Within DFT-LDA, B2 NiGa (Pm-3m) is found to have a V/N of 11.5 Å³ per atom. In experiments on it, the volume is 12.09 Å³/atom (diffraction).
ordered HgS₀.₅Se₀.₅ (#115) was studied in DFT (PBE), where its lattice parameter a equals 4.339 Å, its c lattice constant equals 6.139 Å, its D_calc equals 7.361 g/cc and its mean nearest-neighbour distance equals 2.637 Å.
Within PBEsol+D3, ordered Si₀.₂₅Ge₀.₇₅O₂ (#71) (-1% biaxial strain in the (001) plane) (remark: doubtful) is found to have a directionally averaged hole effective mass (harmonic mean) of 1.277 m0.
TlIn (#166) was studied in DFT-LDA, where its near-Fermi-level density of states (DOS, window half-width ≈ 0.4 eV) equals 0.484 states/eV per atom.
La₂RuAlO₆ (#225) was studied in MACE-MPA-0 (machine-learned potential), where its bulk elastic modulus equals 192 GPa.
AuGaSSe (#156) was studied in PBE+D3(BJ), where its D_calc equals 6.573 g/cc, its lattice parameter a equals 4.095 Å and its c lattice constant equals 6.570 Å.
TlNaCl₂ (#166) (on the lattice of KNaCl2) was studied in DFT (PBE), where its mean nearest-neighbour distance equals 2.944 Å and its avg. NN distance at the Tl site (6 neighbors) equals 3.180 Å.
A sheet of ordered W₀.₅Mo₀.₅Te₂ (+2.4% biaxial strain in its plane) was studied in HSE06@PBE, where its calculated band gap equals 1.33 eV.